DFT results

[r²SCAN] V2W (Fd-3m): volume = 14.1 Å³/atom
[r2SCAN+U] GeV3O9 (Cc): volume = 14.6 Å³/atom
[HSE] cubic AgI (Fm-3m, cubic): volume = 29.2 Å³/atom; vs measured: AgI (P6mm): volume = 34.45 Å³/atom (diffraction)
[r²SCAN] tetragonal Sr6V5C5F12 (P-4m2, tetragonal): volume = 14.0 Å³/atom
[rev-vdW-DF2] Cs3AuBr (Ama2): volume = 58.1 Å³/atom
[r²SCAN] SrBi2O6 (P-31m): volume = 16.0 Å³/atom; vs measured: volume = 15.77 Å³/atom (diffraction)
[r²SCAN] Sc3ZrC3O (Pmmm): volume = 12.4 Å³/atom
[r2SCAN+rVV10] orthorhombic AlSbSe3 (Cmc2_1, orthorhombic): volume = 27.6 Å³/atom
[r2SCAN+rVV10] monoclinic PbAs2Te4 (C2/m, monoclinic): volume = 31.4 Å³/atom
[r²SCAN] trigonal InAl2F9 (P321, trigonal): volume = 12.2 Å³/atom
[r2SCAN+D4] rhombohedral TmOBr (R-3m, rhombohedral): volume = 20.0 Å³/atom
[r²SCAN] rhombohedral MgZnO2 (R-3m, rhombohedral): volume = 9.5 Å³/atom
[r2SCAN+U] AlV(BO3)2 (R-3): volume = 8.4 Å³/atom
[r²SCAN] triclinic Be3SiO5 (P-1, triclinic): volume = 9.1 Å³/atom
[r²SCAN] orthorhombic Ni3ZnAlGe5 (Immm, orthorhombic): volume = 14.8 Å³/atom
[r2SCAN+rVV10] SnS (R3m): volume = 24.5 Å³/atom; vs measured: SnS (Pnma): volume = 24.19 Å³/atom (diffraction)
[r²SCAN] rhombohedral YSc2ZrTiN5 (R3m, rhombohedral): volume = 11.7 Å³/atom
[r2SCAN+rVV10] orthorhombic HgCdAs2P2 (C222_1, orthorhombic): volume = 23.3 Å³/atom
[HSE] cubic Pb2TiGeO6 (Fm-3m, cubic): volume = 11.6 Å³/atom
[r²SCAN] orthorhombic Nd2Zn6PbGe2 (Amm2, orthorhombic): volume = 19.7 Å³/atom
[HSE] zinc-blende GeSi (F-43m): volume = 21.4 Å³/atom
[r²SCAN] orthorhombic Ag5Te4 (Pmm2, orthorhombic): volume = 26.4 Å³/atom
[HSE] Hf2IrCuSn2 (I-42d): volume = 20.4 Å³/atom
[r²SCAN] monoclinic Ag3Au2In (C2/m, monoclinic): volume = 18.0 Å³/atom
[r2SCAN+rVV10] Cs7NaPb8 (Pa-3): volume = 48.4 Å³/atom
[r2SCAN+U] monoclinic Na4NiO3 (Cc, monoclinic): volume = 14.5 Å³/atom
[r2SCAN+U] hexagonal Hf7Ti2O9 (P-62m, hexagonal): volume = 12.1 Å³/atom
[r2SCAN+rVV10] rhombohedral In3Te (R-3m, rhombohedral): volume = 28.8 Å³/atom
[r²SCAN] orthorhombic Sr2Rh3Ir2B4 (Cmmm, orthorhombic): volume = 14.5 Å³/atom
[r2SCAN+rVV10] ZrN (P63/mmc): volume = 12.0 Å³/atom; vs measured: ZrN (Fm-3m): volume = 11.99 Å³/atom (diffraction)
[rev-vdW-DF2] rhombohedral CaHf2O2N2 (R-3m, rhombohedral): volume = 12.5 Å³/atom
[r²SCAN] SrTi2SnO6 (I4mm): volume = 12.8 Å³/atom